DFT results

Formula; Symmetry; System; experiment; Theory; Remark; Theoretical band gap [eV]
AgAuNi2; #25; -3% strain applied along the [100] axis; -; WC; -; 0.0
Sn5S7Se3; P3m1; P3m1 order with 30% unlike pairs; SnS1.4Se0.6 (alloy, P-3m1): band gap = 1.65 eV (300 K, optical absorption); DFT (LDA); -; 0.6
FeTeS; Pmn21; +6.75% shear strain between [001] and [100]; -; DFT-HSE06; -; 1.4
ordered Ge0.4Si0.6O2; #5; -; -; PBEsol+D3; -; 4.6
perovskite-type RbNbO3; Amm2; -3% biaxial strain in the (001) plane; -; PW91; -; 2.3
InGaP2; Pmn21; +2% uniaxial strain along [100]; unstrained InGaP2 (alloy, F-43m): band gap = 1.9 eV (295 K); HSE06@PBE; -; 1.8
Cl4Cs2Hg; #4; +1.6% equibiaxial strain in (010), other strain components zero; -; HSE06@PBE; -; 4.3
LuGaO3; P3m1; -1.2% biaxial strain in the (0001) plane; -; GW (G₀W₀@PBE); doubtful: the step to a band edge, which was taken from another method's bands, may not hold here; 0.2
Cs2S; #225; -; -; RPBE; -; 2.2
CdTe; -; -; band gap = 1.5 eV (sphalerite, at Γ); GW (G₀W₀@PBEsol); -; 1.4
SeSnTeZn; #6; -; -; revTPSS; -; 0.0
Nb3MoO8; C222; +1.5% uniaxial strain along [001], other dimensions held; -; DFT-PBEsol; -; 0.0